As measured, unstrained Li2Te (Fm-3m) has a volume of 22.93 Å³/atom (diffraction).
Q: What does PBEsol give for antifluorite Li<sub>2</sub>Te (uniaxial strain ∥ [111]: +1.2%)?
A: The volume per atom is 22.5 A^3/atom.